Computed values

With hybrid DFT (HSE06), we obtain for aluminum substituting for vanadium in kagome-staircase nickel orthovanadate (1 in 4) a computed widest gap in the density of states around E_F of 0.991 eV, a computed E_gap (HOMO-LUMO) of 0.764 eV, a total spin moment per cell of 10 μ_B and a largest on-site spin moment of 1.712 μ_B. In the lab, undoped Ni3V2O8 (Kagome staircase, commensurate antiferromagnetic state, Cmce) shows a band gap of 2.35 eV (single crystal, 1.6 K, optical absorption).

With WC, we obtain for gold substituting for cadmium in TlCdZrF7 in Cmcm, orthorhombic (1 in 4) (remark: doubtful) a computed widest gap in the density of states around E_F of 3.000 eV.

With PBE0, we obtain for tellurium substituting for selenium in Ag2HgSnS2Se2 in C2, monoclinic (1 in 8) a computed widest gap in the density of states around E_F of 1.238 eV and a computed E_gap (HOMO-LUMO) of 1.238 eV.

Calculations on a neutral tellurium monovacancy (next to 2 Sn and 3 Y) in YAgSnTe3 in P2_1/m, monoclinic (24-atom cell) with TPSSh yield a computed widest gap in the density of states around E_F of 0.856 eV and a computed E_gap (HOMO-LUMO) of 0.856 eV.

Calculations on ordered In0.875Al0.125As0.625Sb0.375 in Pm, monoclinic with HISS yield a computed widest gap in the density of states around E_F of 0.661 eV and a computed E_gap (HOMO-LUMO) of 0.661 eV.

With MS-B86bl, we obtain for Ru substituting for Ge (site 3 of 3) in CaGe2O5 in P-1 (1 in 8) a computed widest gap in the density of states around E_F of 1.458 eV and a computed E_gap (HOMO-LUMO) of 1.458 eV.

With PBE0, we obtain for LiSrBO3 in P21/c a computed widest gap in the density of states around E_F of 6.969 eV and a computed E_gap (HOMO-LUMO) of 6.969 eV. When LiSrBO3 (P21/c) is measured, the optical gap is 5.81 eV (powder, Gd-doped phosphor study, sol-gel, diffuse reflectance).

Calculations on wurtzite gallium(III) arsenide in P6_3mc, hexagonal with hybrid DFT (HSE06) yield a computed widest gap in the density of states around E_F of 1.365 eV and a computed E_gap (HOMO-LUMO) of 1.365 eV. In the lab, GaAs (phase not stated) shows a band gap of 1.43 eV (low-temperature grown).